At the HSE06@PBE level, monoclinic ordered InP0.75As0.25 (Cm) (biaxially strained by +1% in the (010) plane) shows a computed energy band gap of 0.86 eV. At the PBE0 level, orthorhombic GeSi2O6 (C222) shows a computed energy band gap of 7.30 eV. According to PBEsol, a sheet of Fe2AsI (+1% uniaxial strain in its plane, at right angles to a shortest lattice vector) has a computed energy band gap of 0.00 eV. At the HSE06@PBE level, rhombohedral ordered Ga1.5Al0.5O3 (R3) (biaxially strained by +2% in the (0001) plane) shows a computed energy band gap of 4.26 eV. In experiments on Ga1.5Al0.5O3 (alloy, monoclinic beta, C2/m), the band gap is 5.15 eV (film, XPS energy loss onset).